Calculated properties

We ran PBEsol+D3 on rhombohedral CuAlSe₂ (R3̄m, rhombohedral) and found that its C11 is 100.3 GPa, its C12 is 30.44 GPa, its C13 is 37.23 GPa, its C33 is 260.9 GPa and its C44 is -4.37 GPa.
We ran PET-OMAD-S (machine-learned potential) on tetragonal Sc₂BGe₂ (I4/mmm, tetragonal) and found that its C11 is 115.3 GPa, its C12 is 63.49 GPa, its C13 is -17.08 GPa, its C33 is 180.2 GPa and its C44 is -137.2 GPa.
When cubic AgCuAl (F4̄3m, cubic) is calculated with EAM (force field), the C11 is 118.9 GPa, the C12 is 86.05 GPa and the C44 is -7.25 GPa.
When tetragonal BaZnSbF (P4/nmm, tetragonal) is calculated with DFT (PBEsol) (remark: doubtful: the cell is unstable against strain in DFT), the C11 is 92.63 GPa, the C12 is 31.47 GPa, the C13 is 35.89 GPa, the C33 is 53.08 GPa and the C44 is -6.49 GPa.
When tetragonal TiCoCu₂ (P4mm, tetragonal) is calculated with EAM (force field) (remark: doubtful: it relaxed to a cell whose proportions differ from the given one's by over 8%), the C11 is 111.1 GPa, the C12 is 118.7 GPa, the C13 is 102.7 GPa, the C33 is 125.2 GPa and the C44 is 81.16 GPa.
When fcc Sr is calculated with DFT (PBE), the C11 is 19.98 GPa and the C12 is 24.03 GPa. Measurements on Sr (Fm-3m) find a C11 of 14.7 GPa (single crystal, 298 K) and a C12 of 12.04 GPa (from measured phonon spectra).
When cubic TiNi₂Pt (Fm3̄m, cubic) is calculated with EAM (force field) (remark: doubtful: the cell is unstable against strain in DFT), the C11 is 147.1 GPa, the C12 is 154.8 GPa and the C44 is 87.66 GPa.
We ran PET-OMAD-S (machine-learned potential) on LaYO3 (P-6m2) and found that its C11 is 126.2 GPa, its C12 is 85.75 GPa, its C13 is 54.65 GPa, its C33 is 290.1 GPa and its C44 is -0.63 GPa.
When tetragonal SnMoSe₄ (I4̄, tetragonal) is calculated with DFT (PBEsol), the C11 is 21.32 GPa, the C12 is 10.19 GPa, the C13 is 12.92 GPa, the C33 is 29.24 GPa and the C44 is -3.05 GPa.
When trigonal Pd₂AuSbSn (P3m1, trigonal) is calculated with PET-MAD-S 1.6 (machine-learned potential), the C11 is 139.6 GPa, the C12 is 103.7 GPa, the C13 is 77.07 GPa, the C33 is 179.8 GPa and the C44 is -3.58 GPa.
When tetragonal GaAl₂PN₄ (I4̄2m, tetragonal) is calculated with PET-MAD-S 1.6 (machine-learned potential) (remark: doubtful: it relaxed to a cell whose proportions differ from the given one's by over 8%), the C11 is 259.5 GPa, the C12 is 129.6 GPa, the C13 is 173.7 GPa, the C33 is 261.4 GPa and the C44 is -252.8 GPa.
We ran DFT (LDA) on Ag (Fm-3m) and found that its C11 is 162.3 GPa, its C12 is 124.8 GPa, its C44 is 65.12 GPa, its ν_VRH is 0.368, its longitudinal sound speed in the polycrystalline material is 4.137 km s⁻¹ and its polycrystalline shear wave velocity is 1.889 km s⁻¹. Experiment gives it a C11 of 124 GPa (A1, single crystal, 298 K, adiabatic), a C12 of 89.7 GPa (single crystal, 293 K, isothermal), a C44 of 46.12 GPa (fcc, single crystal, 300 K), a Poisson's ratio of 0.367 (293 K, isotropic aggregate), a longitudinal speed of sound of 3650 m/s, or 3.65 km/s (298 K) and a transverse speed of sound of 1690 m/s (fcc).
We ran PET-OMAD-S (machine-learned potential) on CsCl-type LaCd (Pm3̄m, cubic) (at 2 GPa) and found that its C11 is 43.60 GPa, its C12 is 59.18 GPa and its C44 is 28.36 GPa.
When cubic WRu₂Pt (Fm3̄m, cubic) is calculated with PET-MAD-S 1.6 (machine-learned potential) (remark: doubtful: the cell is unstable against strain in DFT), the C11 is 226.9 GPa, the C12 is 327.7 GPa and the C44 is 143.9 GPa.